When RbNaZnTe₂ (rubidium sodium zinc telluride) (C2/m) is calculated with HSE06, the theoretical minimum direct energy gap is 2.84 eV.

We ran r²SCAN on NaNbO₂(OH)₂ (Pnc2) and found that its theoretical minimum direct energy gap is 4.01 eV.

We ran HSE06 on sodium trifluoroberyllate (C2/c) and found that its theoretical minimum direct energy gap is 9.65 eV.

When ordered Ba₀.₅Ca₀.₅I₂ (P2/c) is calculated with HSE06, the theoretical minimum direct energy gap is 4.79 eV.

We ran HSE06 on Mn₃SeS₂ (P6₃/mmc) and found that its theoretical minimum direct energy gap is 3.06 eV.

We ran HSE06 on LiZr2N3 (Immm) and found that its theoretical minimum direct energy gap is 1.70 eV.

We ran HSE06 on CsLuSn2O6 (Cmcm) and found that its theoretical minimum direct energy gap is 4.58 eV.

We ran HSE06 on CsBi3Se5 (Pnma) and found that its theoretical minimum direct energy gap is 1.66 eV.

We ran HSE06 on spinel dimagnesium silicate and found that its theoretical minimum direct energy gap is 7.00 eV, its volumetric mass density is 3.57 g/cc and its E_compound − E_competing phases is 67 meV/atom. In the lab, Mg2SiO4 (Fd-3m) shows a density of 3.55 g/cm³ (γ spinel, 298 K, magnesium end-member). In the lab, Mg2SiO4 (forsterite, Pnma) shows a band gap of 7.8 eV.

We ran HSE06 on tungsten(VI) dioxydibromide (Cc) and found that its theoretical minimum direct energy gap is 2.09 eV.

We ran HSE06 on AgSr₂BiS₄ (silver strontium bismuth sulfide) (Cmmm) and found that its theoretical minimum direct energy gap is 2.44 eV.

We ran HSE06 on rubidium iodate (R3m) and found that its theoretical minimum direct energy gap is 3.97 eV. Experiment gives it a band gap of 4.0 eV (powder).

We ran HSE06 on BiNbO4 (C2/c) and found that its theoretical minimum direct energy gap is 3.81 eV. Experimentally, BiNbO4 (P-1) has a band gap of 3.36 eV (powder, diffuse reflectance).

We ran HSE06 on In₂HfBr₆ (indium hafnium bromide) (P-3) and found that its theoretical minimum direct energy gap is 3.49 eV.

When rubidium calcium trifluoride (Pnma) is calculated with vdW-DF3-opt2, the theoretical minimum direct energy gap is 6.63 eV. In the lab, RbCaF3 (Pm-3m) shows a band gap of 10.9 eV.

When RbNaMg₂F₆ (rubidium sodium magnesium fluoride) (Pmm2) is calculated with r²SCAN, the theoretical minimum direct energy gap is 7.96 eV.

When NiHfS₂Br₂ (R-3m) is calculated with HSE06, the theoretical minimum direct energy gap is 2.69 eV.

When the Ba-Mn-Bi compound BaMn₂Bi₂ (P-3m1) is calculated with HSE06, the theoretical minimum direct energy gap is 0.99 eV.

When LiAl(CN2)2 (I-42d) is calculated with r²SCAN+D4, the theoretical minimum direct energy gap is 5.00 eV.

We ran HSE06 on RaGaGeH (P3m1) and found that its theoretical minimum direct energy gap is 0.62 eV.

We ran HSE06 on ScIn(PO₄)₂ (I-4m2) and found that its theoretical minimum direct energy gap is 5.95 eV.

When RbCaI₃ (rubidium calcium iodide) (R-3c) is calculated with r²SCAN+rVV10, the theoretical minimum direct energy gap is 4.26 eV.

We ran HSE06 on potassium sulfocyanide (Ima2) and found that its theoretical minimum direct energy gap is 5.48 eV.

When β-GaSe (P63/mmc) is calculated with HSE06, the theoretical minimum direct energy gap is 1.81 eV. When it is measured, the smallest direct gap is 1.97 eV (powder, diffuse reflectance).

When calcium wolframate (P2/c) is calculated with HSE06, the theoretical minimum direct energy gap is 5.14 eV.

We ran HSE06 on CsCu₂SCl (R-3m) and found that its theoretical minimum direct energy gap is 3.13 eV, its volumetric mass density is 2.98 g/cc and its E_compound − E_competing phases is 42 meV/atom.

We ran HSE06 on KAgSc₂O₄ (potassium silver scandium oxide) (P-3m1) and found that its theoretical minimum direct energy gap is 4.38 eV.

We ran r²SCAN on CaCd₂P₂ (calcium cadmium phosphide) (P-3m1) and found that its theoretical minimum direct energy gap is 1.34 eV. Experiment gives it a band gap of 1.58 eV (powder, photoluminescence).

We ran HSE06 on MgGaF₃ (magnesium gallium fluoride) (Pm-3m) and found that its theoretical minimum direct energy gap is 4.95 eV.

When K2SnI6 (I4/m) is calculated with HSE06, the theoretical minimum direct energy gap is 1.46 eV and the theoretical band gap with SOC is 1.20 eV.

We ran HSE06 on LiLaS₂ (lithium lanthanum sulfide) (R-3m) and found that its theoretical minimum direct energy gap is 3.60 eV.

We ran r²SCAN+rVV10 on SnOF₂ (Pnma) and found that its theoretical minimum direct energy gap is 2.57 eV.